DFT results

r2SCAN meta-GGA run on RuFeTe2Se2 (P2/m), (100) biaxial strain, ε = +0.5% (remark: doubtful) finished: volume = 20.0 Å³/atom
r2SCAN meta-GGA run on LaAlTa2S8 (Cm), (001) biaxial strain, ε = -3% (remark: doubtful: it includes the strain energy of another functional's geometry) finished: ΔE vs. the undeformed cell = 9.497 meV per atom
DFT (PBEsol) run on Na3NbSe4 (I-43m) finished: birefringence (ne − no) = 0.000
DFT (PBEsol) run on Ta2TiC2Si (I4mm) (remark: doubtful) finished: bare c-axis plasma frequency ωp,c = 0.807 eV, ρ × λ parallel to the c axis = 268.4 10⁻¹⁶ Ω m²
DFT (PBEsol) run on TiHfO4 (Cmmm) (remark: without LO-TO splitting) finished: maximum zone-center phonon frequency (no LO-TO splitting) = 800 cm^-1
DFT-LDA run on Pt2NiCu9 (P4/mmm), -3% biaxial strain in the (110) plane, other dimensions held finished: mean nearest-neighbour distance = 2.437 Å, shortest Ni–neighbor distance in the first coordination shell = 2.399 Å, largest Ni–ligand distance in the first coordination shell = 2.552 Å
CHGNet 0.3.0 (machine-learned potential) run on MnTe (P63/mmc), -0.5% biaxial strain in the (0001) plane finished: volume = 22.6 Å³/atom [experiment: unstrained MnTe (Fm-3m): volume 26.73 Å³/atom (diffraction)]
MS2 run on KLaTi2O6 (Fm-3m) (remark: doubtful: it includes the strain energy of another functional's geometry) finished: formation energy = -3.10 eV per atom